{"formula": "TaNbC2", "sg": "No. 187", "case": "(0001) in-plane biaxial strain of +1.5%, no out-of-plane cell relaxation", "xc": "RPBE", "theoretical band gap [eV]": 0.00}
{"formula": "NaNbSe2", "sg": "No. 194", "xc": "HSE06@PBE", "theoretical band gap [eV]": 0.83}
{"formula": "GeSi3", "sg": "No. 10", "case": "-1% [100] uniaxial strain", "xc": "HSE06@PBE", "theoretical band gap [eV]": 0.72}
{"formula": "InGaAl2O6", "sg": "No. 146", "case": "-2% [0001] uniaxial strain", "xc": "r²SCAN+D3(BJ)", "theoretical band gap [eV]": 4.07}
{"formula": "ZnCdTe2", "sg": "No. 122", "xc": "HSE06@PBE", "theoretical band gap [eV]": 1.75}
{"formula": "HfZrO4 (hafnium zirconate)", "sg": "No. 50", "xc": "DFT-LDA", "theoretical band gap [eV]": 4.14}
{"formula": "Y3TaO7", "sg": "No. 67", "xc": "AM05", "theoretical band gap [eV]": 2.07}
{"formula": "In4GaAlN6", "sg": "No. 8", "case": "-1.2% [100] uniaxial strain", "xc": "HSE06@PBE", "theoretical band gap [eV]": 1.59}
{"formula": "WMoO6", "sg": "No. 85", "case": "(001) plane strained biaxially by +1.2%", "xc": "RPBE", "theoretical band gap [eV]": 0.46}
{"formula": "In2PN", "sg": "No. 160", "xc": "HSE03", "theoretical band gap [eV]": 0.00}
{"formula": "In2AlP2As", "sg": "No. 156", "case": "lattice fixed to that of Ga2AlP2As", "xc": "PBE0@PBE", "theoretical band gap [eV]": 2.08}
{"formula": "ZnSe (zinc monoselenide)", "case": "-1.2% [110] uniaxial strain", "lab value": "unstrained ZnSe (F-43m): band gap = 2.8 eV (0 K)", "xc": "HSE06@PBE", "theoretical band gap [eV]": 2.33}
{"formula": "Al3V3N8", "sg": "No. 166", "case": "(0001) plane strained biaxially by -4.5%", "xc": "hybrid DFT (HSE06)", "remark": "doubtful: the step to a band edge, which was taken from another method's bands, may not hold here", "theoretical band gap [eV]": 0.91}
{"formula": "orthorhombic tridymite (silicon(IV) oxide)", "sg": "No. 20", "case": "-1.5% [010] uniaxial strain", "lab value": "unstrained SiO2 (phase not stated): band gap = 9.0 eV (300 K)", "xc": "DFT (PBE)", "theoretical band gap [eV]": 5.52}
{"formula": "K3ScCl6", "sg": "No. 225", "xc": "hybrid DFT (HSE06)", "theoretical band gap [eV]": 5.65}
{"formula": "HfZrSe4", "sg": "No. 119", "case": "-1.5% [001] uniaxial strain", "xc": "HSEsol", "remark": "doubtful: the step to a band edge, which was taken from another method's bands, may not hold here", "theoretical band gap [eV]": 0.40}
{"formula": "Ga3P2Sb", "sg": "I-4m2", "lab value": "Ga3P2Sb (alloy, F-43m): band gap = 1.65 eV (film)", "xc": "PBEsol0", "theoretical band gap [eV]": 1.84}
{"formula": "SiGe5N8", "sg": "No. 6", "case": "(001) plane strained biaxially by -0.75%", "xc": "HSE06@PBE", "theoretical band gap [eV]": 4.12}
{"formula": "YPt2InP", "sg": "No. 129", "xc": "DFT (PBEsol)", "theoretical band gap [eV]": 0.00}
{"formula": "Ta2NbSi6", "sg": "C222", "case": "+1.2% uniaxial strain along [010]", "xc": "DFT (PBE)", "theoretical band gap [eV]": 0.00}
{"formula": "SrBaZr2O6", "sg": "No. 123", "xc": "HSE06@PBE", "theoretical band gap [eV]": 5.14}
{"formula": "LiMn4O8", "sg": "No. 166", "case": "ε = +2% along [0001], all other strain components zero", "xc": "DFT (PBEsol)", "theoretical band gap [eV]": 0.00}
{"formula": "SnGe2SiO8", "sg": "No. 12", "case": "ε = +1% along [001], all other strain components zero", "xc": "HSE06@PBE", "theoretical band gap [eV]": 3.61}
{"formula": "Ni2GeNb", "sg": "No. 59", "xc": "DFT (PBE)", "theoretical band gap [eV]": 0.00}
{"formula": "La2O3", "sg": "Pbcn", "lab value": "La2O3 (P-3m1): band gap = 5.7 eV", "xc": "DFT (PBE)", "theoretical band gap [eV]": 3.98}
{"formula": "willemite-II trisilicon tetranitride", "sg": "No. 220", "case": "under an applied pressure of 4 GPa", "lab value": "Si3N4 (amorphous) at ambient pressure: band gap = 5.0 eV (298 K)", "xc": "rSCAN", "theoretical band gap [eV]": 4.75}
{"formula": "BaCaTi2O6", "sg": "No. 99", "xc": "HSE03", "theoretical band gap [eV]": 3.31}
{"formula": "AgO4I", "sg": "No. 121", "case": "(001) plane strained biaxially by +1.6%", "lab value": "unstrained AgO4I (I41/a): optical gap = 1.69 eV (powder, direct, UV-vis diffuse reflectance)", "xc": "HSE06@PBE", "theoretical band gap [eV]": 1.80}
{"formula": "Li2TaNbO6", "sg": "No. 38", "case": "(100) plane strained biaxially by +3%", "xc": "DFT (PBE)", "theoretical band gap [eV]": 3.45}
{"formula": "IrAs", "sg": "P63/mmc", "case": "on the lattice of CoAs", "xc": "WC", "theoretical band gap [eV]": 0.00}
{"formula": "CrPdOSe", "sg": "No. 6", "xc": "SCAN", "theoretical band gap [eV]": 0.00}
{"formula": "rock-salt BaS", "sg": "Fm-3m", "case": "on the lattice of BaSe", "lab value": "unstrained BaS (NaCl type, Fm-3m): band gap = 3.81 eV (single crystal, 2 K, indirect, X conduction band to Γ valence band)", "xc": "HSE06@PBE", "theoretical band gap [eV]": 3.20}